formula & space group & case & functional & mean atomic volume [Å^3/atom] & expt. \\
\hline
monoclinic ordered Hf0.5Zr0.5O & Cm & - & r²SCAN & 12.7 & - \\
triclinic LiAlS2 & P1 & no spin & r²SCAN & 19.7 & - \\
orthorhombic Zr2Ga2SiTe & Cmcm & - & r2SCAN+rVV10 & 19.5 & - \\
tetragonal LaPdSi3 & I4mm & - & r²SCAN & 18.4 & - \\
cubic Cu4ZrS4 & P-43m & - & r2SCAN+rVV10 & 18.1 & - \\
Zn2NI & Pnma & - & r2SCAN+rVV10 & 19.5 & - \\
Cs3YAs2 & Ibam & - & r2SCAN+rVV10 & 42.2 & - \\
Cu3Mg2SbO6 & C2/m & - & r²SCAN & 11.8 & - \\
monoclinic LiMgBO3 & C2/c & - & r²SCAN & 9.4 & - \\
β-ThSiO4 & - & - & r2SCAN+rVV10 & 12.3 & volume 12.38 Å³/atom (diffraction) \\
tetragonal CsIr2B2 & I4/mmm & - & r2SCAN+rVV10 & 20.3 & - \\
AcNi2Al3 & Cmcm & - & GGA-PBE & 17.9 & - \\
orthorhombic NiPtBi2 & Pmma & - & r²SCAN & 21.2 & - \\
orthorhombic Cd2GeO4 & Pna2_1 & - & r2SCAN+rVV10 & 13.0 & Cd2GeO4 (Pnma): volume 13.54 Å³/atom (diffraction) \\
defect chalcopyrite CdGa2Se4 & I-4 & - & HSE06+D3 & 24.7 & volume 25.28 Å³/atom (diffraction) \\
Zr2CBr2 MXene & - & - & rev-vdW-DF2 & 20.0 & - \\
rhombohedral Mo3Se4 & R-3 & - & r2SCAN+rVV10 & 21.4 & volume 21.06 Å³/atom (diffraction) \\
triclinic Zn3(PO4)2 & P-1 & - & r²SCAN & 11.2 & Zn3(PO4)2 (C2/c): volume 12.80 Å³/atom (diffraction) \\
tetragonal Zn2ZrGe4O12 & P4/nbm & - & r²SCAN & 11.5 & - \\
monoclinic Ra2Pd2CuTl & Cm & - & r²SCAN & 28.6 & - \\
1T-TiSe2 & P-3m1 & - & rev-vdW-DF2 & 21.4 & volume 21.80 Å³/atom (diffraction) \\
tetragonal KMgSb & P4/nmm & - & r2SCAN+rVV10 & 31.4 & volume 31.65 Å³/atom (diffraction) \\
trigonal AlSi34BC34N2 & P3m1 & - & r²SCAN & 10.2 & - \\
triclinic HgVO3 & P-1 & - & r2SCAN+rVV10 & 14.0 & - \\
tetragonal RbLiS & P4/nmm & - & r2SCAN+rVV10 & 23.0 & volume 23.67 Å³/atom (diffraction) \\
Heusler Fe2VAl & - & - & r²SCAN & 11.3 & - \\
TlBi4O4Cl7 & C2221 & - & HSE06+D3 & 20.4 & - \\
orthorhombic Cd2ZnS3 & Cmc2_1 & - & r2SCAN+rVV10 & 23.0 & - \\
tetragonal YRh2Si2 & I4/mmm & - & r²SCAN & 16.2 & - \\
BaAgP & P63/mmc & - & GGA-PBE & 26.5 & volume 25.76 Å³/atom (diffraction) \\
tetragonal VCr & P4/nmm & - & GGA-PBE & 12.4 & - \\
orthorhombic ScCo2SiC & Cmcm & - & r²SCAN & 11.9 & - \\